DFT results

cubic cesium silver antimony chloride | PBE | cell volume per atom 31.9 Å3/atom; vs lab value: volume 30.32 Å³/atom (213 K, diffraction)
monoclinic Ag2SnTe2Se (Cm) | HSE06 | calculated band gap 0.24 eV
trigonal Mg2Zr2C (P-3m1) | r²SCAN | magnetic moment 0.00 μB per atom
orthorhombic pentalithium aluminate (Li5AlO4) (Pmmn) | r²SCAN | cell volume per atom 9.2 Å3/atom; vs lab value: volume 9.35 Å³/atom (diffraction)
orthorhombic Na3AuO2 (Ibam) | DD-r²SCANH with spin-orbit coupling | calculated band gap 3.27 eV
Sr5NiZn4 (P-1) | r²SCAN | mass per unit volume 4.17 g/cm3 | decomposition energy (negative if stable) 21 meV atom⁻¹ | cohesive energy 2.10 eV/atom | density of states at the Fermi energy 0.68 per eV per atom
KPdTe (Pmma) | r²SCAN+rVV10 | magnetic moment 0.00 μB per atom
double perovskite Ca2MgTeO6 | r²SCAN | calculated band gap 4.11 eV
hexagonal KTlTe (P6_3/mmc) | HSE06 | calculated band gap 0.46 eV
BaCaI4 (C2/m) | HSE06 | calculated band gap 4.31 eV
Ba2HgH6 (Fm-3m) | r²SCAN | magnetic moment 0.00 μB per atom
BaBeSn2S6 (P1) | r²SCAN | formation energy from the elements -1.01 eV/atom
rhombohedral bismuth sodium titanate (NaBiTi2O6) (R3) | r²SCAN | mass per unit volume 5.99 g/cm3 | decomposition energy (negative if stable) 12 meV atom⁻¹ | cohesive energy 5.62 eV/atom; vs lab value: Na0.5Bi0.5TiO3 (alloy, rhombohedral perovskite, R3c): density 6.01 g/cm³ (ceramic, X-ray density, powder XRD Rietveld)
Co3Al3Cr2O12 (R3) | r²SCAN+U | mass per unit volume 5.22 g/cm3 | decomposition energy (negative if stable) 47 meV atom⁻¹
K2Mn3S4 (Ibam) | r²SCAN+rVV10 | formation energy from the elements -1.30 eV/atom
rhombohedral sodium hexafluorobismuthate (NaBiF6) (R-3) | r²SCAN | shear modulus G 9 GPa | Young's modulus 22 GPa